DFT results

r2SCAN gives Hf3Te in Pm-3m, cubic a volume of 21.3 Å³/atom. r2SCAN gives Ba5Bi2O2 in C2/m, monoclinic a calculated band gap of 0.00 eV. r2SCAN+rVV10 gives LiTa2Se4 in Pnnm, orthorhombic a shear modulus of 38 GPa and a Young's modulus of 94 GPa. r2SCAN+rVV10 gives pyrochlore Y2Hf2O7 in Fd-3m a density of 7.57 g/cm³, an energy above competing phases of 35 meV/atom and a cohesive energy of 7.71 eV/atom. r2SCAN predicts that AcAgSe2 in P21/c has an electronic permittivity by r2SCAN of 7.59. r2SCAN+U+rVV10 predicts that ilmenite-type CuVO3 in R-3 has a bulk modulus of 157 GPa. r2SCAN+rVV10 predicts that MgZn7O8 in P3m1, trigonal has a largest coupling of a longitudinal thickness vibration of 9.9 %, a largest longitudinal piezoelectric strain coefficient of 13.4 pC/N, a largest longitudinal piezoelectric stress coefficient of 1.36 C/m², a largest transverse coefficient e31,f of a clamped film of 1.40 C/m², a largest longitudinal piezoelectric voltage coefficient of 126.9 mV m/N and a largest harvesting figure e31,f²/ε of 22.6 GPa. r2SCAN predicts that TbMoFe11 in Imm2, orthorhombic (remark: 4f moments left out) has a largest atomic moment of 2.95 μB, a magnetisation of 1.74 T, a size of the spin polarisation at Fermi level of 4 % and a lead of parallel spins over the best other order of 63 meV per magnetic atom. r2SCAN gives MnCo7 in I4/mmm, tetragonal a volume of 11.3 Å³/atom. In the lab, LaNbO4 (C2/c) shows an optical gap of 4.35 eV (from a fit that allows for excitons, at an unstated temperature, by diffuse reflectance, on a powder). HSE06 gives monoclinic lanthanum orthoniobate a calculated band gap of 5.37 eV. r2SCAN gives the (100) facet of SiTeS in P-1, triclinic a surface energy of 0.04 J/m2. strained cells' stresses (r2SCAN+rVV10) gives MgZn4Te5 in P3m1, trigonal a longitudinal modulus, as AMSET was given it of 76 GPa. r2SCAN+rVV10 predicts that Li3Mg4Ga in R-3m, rhombohedral has a spin polarisation of the current, negative for the minority spin of 0.00 %, a root-mean-square Fermi velocity of 9.25 10⁵ m/s, a lowest plasma frequency of any direction of 5.52 eV, a resistivity times mean free path of 14.7 10⁻¹⁶ Ω m², a resistivity times mean free path, along the best axis of 14.1 10⁻¹⁶ Ω m² and a resistivity times mean free path, along the worst axis of 16.1 10⁻¹⁶ Ω m². r2SCAN+D4 predicts that the (0001) facet of La4Rh2Br3 in P-3m1, trigonal has a work function of 4.89 eV. r2SCAN gives the (02-21) facet of Ta2Fe3Ge in R-3m, rhombohedral a work function of 4.40 eV. PBEsol gives Lu3SeS2 in P-3m1, trigonal a logarithmic mean energy of the phonons that couple of 10.4 meV, a London penetration depth without defects of 47 nm, a coherence length without defects of 163 nm, a spread of the superconducting gap over the Fermi surface of 46 % and a product of λ and the phonons' mean square energy of 175 meV². r2SCAN gives Cu2Al2TeS3 in C2, monoclinic a calculated least direct gap of 1.62 eV. r2SCAN+rVV10 predicts that Bi2GeS4 in R-3m has a calculated least direct gap of 0.96 eV. PBE0 gives CsSrLaF6 in P-6, hexagonal a magnetic moment of 0.00 μB/atom. r2SCAN+D4 predicts that GeSeS in P21/c has a bulk modulus of 14 GPa. Measurements on CsSrI3 (Cmcm) find a density of 4.25 g/cm³ (single crystal, Eu-doped). r2SCAN+rVV10 predicts that CsSrI3 (cesium strontium iodide) in Cmcm, orthorhombic has a density of 4.28 g/cm³, an energy above competing phases of -2 meV/atom and a cohesive energy of 3.31 eV/atom. PBEsol, harmonic predicts that Zr5Sb3As in P6_3/mcm, hexagonal (element: Sb) has a lowest optical phonon at Γ (negative if imaginary) by PBEsol of 82 cm⁻¹, a highest phonon at Γ without the LO shift by PBEsol of 273 cm⁻¹, a lowest phonon among the waves that double the cell (negative if imaginary) by PBEsol of 56 cm⁻¹, a most imaginary phonon (negative, or 0 if there is none) by PBEsol of 0 cm⁻¹, a top of the phonon spectrum by PBEsol of 273 cm⁻¹ and a mean phonon frequency by PBEsol of 153 cm⁻¹. r2SCAN predicts that Ta5Se4 in I4/m, tetragonal has a shear modulus of 57 GPa and a Young's modulus of 151 GPa. r2SCAN+U predicts that CuNiMnO4 in P4322 has a magnetic moment of 0.57 μB/atom.